Computed values

hcp Y by RPBE -> bulk modulus B_0 39 GPa [experiment: bulk modulus 41 GPa (298 K)]
CdSiP2 (space group I-42d) by r2SCAN0 -> bulk modulus B_0 89 GPa [experiment: bulk modulus 97 GPa (chalcopyrite)]
zinc-blende ZnSe by PET-OMat, Reuss's bound at 300 K, on a structure that the potential relaxed and DFT didn't -> bulk modulus B_0 54 GPa [experiment: bulk modulus 62 GPa (zincblende, ultrasonic)]
Mg2Si (space group Fm-3m) by RPBE -> bulk modulus B_0 52 GPa [experiment: bulk modulus 55 GPa (Voigt average from measured stiffnesses)]
cubic Hf3N4 by BLYP -> bulk modulus B_0 128 GPa [experiment: bulk modulus 227 GPa (cubic (c-Hf3N4))]
MnSiO3 clinopyroxene by RPBE, Reuss's bound, as under hydrostatic pressure -> bulk modulus B_0 109 GPa [experiment: bulk modulus 102 GPa (clinopyroxene P21/c)]
CaCu5-type Ni5La (space group P6/mmm) by r²SCAN -> bulk modulus B_0 148 GPa [experiment: bulk modulus 137.4 GPa (ultrasound)]
alpha-Ca by revTPSS -> bulk modulus B_0 17 GPa [experiment: bulk modulus 17.2 GPa (fcc, 298 K, annealed)]
delafossite CrCuO2 by HSEsol, Reuss's bound, as under hydrostatic pressure -> bulk modulus B_0 171 GPa [experiment: bulk modulus 156.7 GPa (powder, high-pressure X-ray diffraction)]
ZrB12 (space group Fm-3m) by r2SCAN+rVV10 -> bulk modulus B_0 241 GPa [experiment: bulk modulus 234 GPa (from elastic constants measured at low temperature)]
sillenite-type Bi12SiO20 by r2SCAN+rVV10 -> bulk modulus B_0 70 GPa [experiment: bulk modulus 63 GPa (powder, synchrotron X-ray diffraction under pressure)]
Ti3GeC2 MAX phase by PET-OMat, Reuss's bound at 300 K, on a structure that the potential relaxed and DFT didn't -> bulk modulus B_0 161 GPa [experiment: bulk modulus 179 GPa (anvil cell compression)]